DFT results

rhombohedral germanium monoselenide by DFT (PBE) -> calculated density 5.317 g/cm3, avg. NN distance r_NN 2.671 Å, a-axis lattice constant 3.973 Å, lattice constant c 10.39 Å, mean distance between the selenium site and the 3 closest atoms 2.671 Å; vs lab value: c = 10.01 Å (powder XRD); GeSe (orthorhombic, Pnma): density 5.6 g/cm³ (298 K)
trigonal SnZrS2Se2 [P3m1] by PBE+D3(BJ) -> calculated density 5.221 g/cm3, avg. NN distance r_NN 2.645 Å, a-axis lattice constant 3.637 Å, lattice constant c 11.99 Å, mean distance between the zirconium site and the 6 closest atoms 2.645 Å
monoclinic Hf2Zr5N7 [C2/m], C2/m order with 48% unlike pairs by r2SCAN meta-GGA -> calculated density 9.077 g/cm3, avg. NN distance r_NN 2.259 Å, a-axis lattice constant 10.73 Å, unit cell dimension b 3.225 Å, lattice constant c 9.684 Å, lattice angle β of the conventional cell 95.66 degrees
PbRuO3 [I4/mcm] by DFT (PBEsol) -> calculated density 9.808 g/cm3, avg. NN distance r_NN 2.094 Å, a-axis lattice constant 5.506 Å, lattice constant c 7.958 Å, mean distance between the lead site and the 12 closest atoms 2.784 Å
NaZnVO4 [Cmcm] by DFT (PBEsol) -> calculated density 4.057 g/cm3, avg. NN distance r_NN 1.819 Å, a-axis lattice constant 5.627 Å, unit cell dimension b 8.684 Å, lattice constant c 6.811 Å, mean distance between the zinc site and the 2 closest atoms 1.970 Å
trigonal HfVCN [P3m1] by DFT (PBEsol) -> calculated density 10.48 g/cm3, avg. NN distance r_NN 2.127 Å, a-axis lattice constant 3.004 Å, lattice constant c 5.180 Å, mean distance between the vanadium site and the 6 closest atoms 2.100 Å
cubic KAg3Li4S4 [P-43m] by DFT (PBE) -> calculated density 3.629 g/cm3, avg. NN distance r_NN 2.623 Å, a-axis lattice constant 6.191 Å, mean distance between the potassium site and the 4 closest atoms 2.864 Å
Li3Ag [Fm-3m] by DFT (PBEsol) -> calculated density 3.310 g/cm3, avg. NN distance r_NN 2.757 Å, a-axis lattice constant 6.368 Å, shortest interatomic distance involving Ag 2.757 Å; vs lab value: a = 6.515 Å (X-ray powder diffraction)
tetragonal Ba2ZrSnO6 [P4/mmm], P4/mmm order with 67% unlike pairs by DFT (PBEsol) -> calculated density 6.735 g/cm3, avg. NN distance r_NN 2.242 Å
orthorhombic NbWSi4 [Amm2] by DFT (PBE) -> calculated density 7.446 g/cm3, avg. NN distance r_NN 2.628 Å, a-axis lattice constant 4.133 Å, unit cell dimension b 3.291 Å, lattice constant c 12.76 Å, mean distance between the niobium site and the 10 closest atoms 2.704 Å
cubic perovskite potassium magnesium trifluoride by DFT (PBE) -> calculated density 3.002 g/cm3, avg. NN distance r_NN 2.195 Å, a-axis lattice constant 4.053 Å, mean distance between the potassium site and the 12 closest atoms 2.866 Å; vs lab value: density 3.15 g/cm³ (perovskite), a = 4 Å (perovskite)
rhombohedral ScGaZnO4 [R3m] by DFT (PBEsol) -> calculated density 5.135 g/cm3, avg. NN distance r_NN 1.965 Å, a-axis lattice constant 3.274 Å, lattice constant c 25.51 Å, mean distance between the scandium site and the 6 closest atoms 2.136 Å
rhombohedral Fe2OS [R3m] by DFT (PBE) -> calculated density 5.653 g/cm3, avg. NN distance r_NN 2.236 Å, a-axis lattice constant 3.044 Å, lattice constant c 17.54 Å, mean distance between the iron site and the 6 closest atoms 2.290 Å
orthorhombic hafnia [Pca2_1] by DFT (PBEsol) -> calculated density 10.58 g/cm3, avg. NN distance r_NN 2.061 Å, a-axis lattice constant 5.224 Å, unit cell dimension b 5.018 Å, lattice constant c 5.041 Å, shortest interatomic distance involving Hf 2.033 Å; vs lab value: HfO2 (tetragonal, P42/nmc): density 10 g/cm³ (high-temperature form)
C [R-3] by DFT (PBE) -> calculated density 3.544 g/cm3, avg. NN distance r_NN 1.495 Å, a-axis lattice constant 6.350 Å, lattice constant c 3.868 Å, shortest interatomic distance involving C 1.480 Å; vs lab value: C (phase not stated): density 3.52 g/cm³ (single crystal, 298 K, listed as crystal)
orthorhombic BaSrZrTiO6 [Pmm2] by DFT-LDA -> calculated density 5.853 g/cm3, avg. NN distance r_NN 2.092 Å, a-axis lattice constant 5.642 Å, unit cell dimension b 5.650 Å, lattice constant c 4.095 Å, mean distance between the zirconium site and the 6 closest atoms 2.060 Å
tetragonal W3P [I-42m] by DFT (PBEsol) -> calculated density 16.79 g/cm3, avg. NN distance r_NN 2.456 Å, a-axis lattice constant 9.783 Å, lattice constant c 4.816 Å, mean distance between the W site and its first-shell neighbors 2.845 Å; vs lab value: a = 9.858, c = 4.8 Å (α-V3S type)
tetragonal La2YAlO6 [P4/mmm] by DFT (PBEsol) -> calculated density 6.157 g/cm3, avg. NN distance r_NN 2.108 Å, a-axis lattice constant 4.093 Å, lattice constant c 7.883 Å, mean distance between the yttrium site and the 6 closest atoms 2.086 Å
hexagonal zinc(II) oxide [P6_3mc] by DFT (PBE) -> calculated density 5.449 g/cm3, avg. NN distance r_NN 2.004 Å, a-axis lattice constant 3.276 Å, lattice constant c 21.35 Å, mean distance between the oxygen site and the 4 closest atoms 2.004 Å; vs lab value: ZnO (phase not stated): density 5606 kg/m³ (hexagonal)
hexagonal Ge3Hf3N8 [P-6] by DFT (PBE) -> calculated density 6.844 g/cm3, avg. NN distance r_NN 1.921 Å, a-axis lattice constant 8.595 Å, lattice constant c 3.282 Å, mean distance between the hafnium site and the 4 closest atoms 2.037 Å
orthorhombic yttrium tantalate [Cmmm] by DFT (PBEsol) -> calculated density 7.033 g/cm3, avg. NN distance r_NN 2.022 Å, a-axis lattice constant 6.906 Å, unit cell dimension b 7.109 Å, lattice constant c 3.211 Å, mean distance between the yttrium site and the 6 closest atoms 2.230 Å; vs lab value: YTaO4 (phase not stated): density 7.5 g/cm³ (Nb-activated phosphor)
cubic tin(IV) sulfide [Fd-3m] by PBE+D3(BJ) -> calculated density 4.372 g/cm3, avg. NN distance r_NN 2.581 Å, a-axis lattice constant 10.36 Å, shortest interatomic distance involving Sn 2.581 Å; vs lab value: SnS2 (α): density 4.5 g/cm³
rutile niobium dioxide by DFT (PBE) -> calculated density 5.770 g/cm3, avg. NN distance r_NN 2.031 Å, a-axis lattice constant 4.963 Å, lattice constant c 2.919 Å, mean distance between the niobium site and the 6 closest atoms 2.062 Å; vs lab value: density 5.9 g/cm³ (rutile type), a = 4.82, c = 2.98 Å (C4 (rutile type))
NdFe2Sb2 [I4/mmm] by DFT (PBE) -> calculated density 7.662 g/cm3, avg. NN distance r_NN 2.766 Å, a-axis lattice constant 3.807 Å, lattice constant c 14.94 Å, mean distance between the neodymium site and the 8 closest atoms 3.305 Å